Calculations on G-phase Co16Zr6Ge7 with r2SCAN yield a formation energy of -0.40 eV per atom. Calculations on YPt2Al2 (space group P4/nmm) with PBE yield a formation energy of -1.12 eV per atom. With PBE, we obtain for Sc2CaTe4 (space group R-3m) a formation energy of -1.30 eV per atom. With r2SCAN, we obtain for TiBaO3 (space group P2_1/c) a formation energy of -3.41 eV per atom. As measured, TiBaO3 (P4mm) has a formation enthalpy of -1660 kJ/mol (298 K, Barin's thermochemical tables). With HSEsol, we obtain for AlNaS2 (space group Pmc2_1) a formation energy of -1.32 eV per atom. Calculations on U3BN3 (space group P2/m) with r2SCAN yield a formation energy of -1.15 eV per atom. Calculations on LaCs2IO6 (space group Fm-3m) with PBE yield a formation energy of -1.56 eV per atom. Calculations on RhCoCl6 (space group C2) with r²SCAN+U yield a formation energy of -0.80 eV per atom.